{"compound": "MoCrSiGe", "space_group": "P2_1", "system": "(001) slab, 14.5 Å slab", "method": "PBE", "surface energy [J/m²]": 2.19}
{"compound": "Ti2CO", "space_group": "R-3m", "system": "F at the O position (F_O), 1 of 7 replaced", "method": "PBEsol", "substitution energy [eV]": 1.51}
{"compound": "Pd2Au3", "space_group": "C2/m", "system": "(100) slab, 4.0 Å slab", "method": "rev-vdW-DF2", "remark": "doubtful", "density of states within about 0.2 eV of the Fermi level [states/eV per atom]": 0.662}
{"compound": "WGeSi", "space_group": "C2/m", "system": "(001) slab, 18.3 Å slab", "method": "WC", "density of states within about 0.2 eV of the Fermi level [states/eV per atom]": 0.370}
{"compound": "Sr2Ca2Bi2O", "space_group": "Imm2", "system": "(100) surface, 4.8 Å film", "method": "r2SCAN", "ionization potential [eV]": 2.65}
{"compound": "GeIn2Te4", "system": "neutral Te vacancy (V_Te) (6-fold site) in a sheet, periodic cell with 28 atoms", "method": "LDA", "density of states within about 0.4 eV of the Fermi level [states/eV per atom]": 0.268}
{"compound": "rutile vanadium(IV) oxide", "space_group": "P4_2/mnm", "system": "(100) slab, 11.3 Å slab", "method": "revPBE", "remark": "doubtful: it includes the strain energy of another functional's geometry", "surface energy [J/m²]": 0.39}
{"compound": "HfMoCN", "space_group": "P3m1", "method": "LDA", "lattice constant a [Å]": 2.953, "lattice constant c [Å]": 5.699}
{"compound": "GaTi", "space_group": "R-3m", "method": "r2SCAN", "volume [Å³ per atom]": 15.6}
{"compound": "CsCl-type rubidium iodide", "method": "SevenNet-0+D3(BJ) (machine-learned potential)", "formation energy [eV per atom]": -1.78, "measured": "RbI (Fm-3m): formation enthalpy -330 kJ/mol (298 K, thermochemical table)"}
{"compound": "ScInO3", "space_group": "R-3", "system": "(0001) surface, 4.7 Å film", "method": "HSE06", "electron affinity [eV]": 2.48}
{"compound": "Bi2InSbS2Te4", "system": "Mg at the Bi position (Mg_Bi) (site 2 of 2) in a sheet, 1 of 4 replaced", "method": "PBE", "remark": "doubtful", "work function [eV]": 5.57}
{"compound": "Mn2SSe", "space_group": "R-3m", "system": "I at the Se position (I_Se), 1 of 7 replaced", "method": "SevenNet-l3i5 (machine-learned potential)", "substitution energy [eV]": 0.76}
{"compound": "TiSn2Se6", "space_group": "C2/m", "system": "isolated sheet, 2 layers thick", "method": "PBE", "work function [eV]": 5.54}
{"compound": "Mg3NiC4", "space_group": "Immm", "method": "r2SCAN", "calculated band gap [eV]": 0.00}
{"compound": "Ga2AlAs3", "space_group": "P3m1", "system": "neutral antisite Ga on the As sublattice (Ga_As) (next to 1 Al and 3 Ga), 54-atom supercell, elemental reference states", "method": "PBE", "formation energy [eV]": 2.20}